DFT results

crystal & symmetry & functional & result & lab value \\
\hline
triclinic GaSiO$_3$ & #1 & HSE & computed min. direct gap 4.64 eV & - \\
monoclinic Gd$_2$W$_2$O$_9$ & #14 & HSE & computed min. direct gap 4.74 eV & - \\
orthorhombic HfGeTe$_4$ & #36 & HSE & computed min. direct gap 0.87 eV; computed band gap with SOC 0.65 eV & optical gap 0.6 eV (assuming an indirect gap, at room temperature, from a Tauc plot of absorption) \\
SnP2O6 & Pbca & HSE & computed min. direct gap 4.87 eV & - \\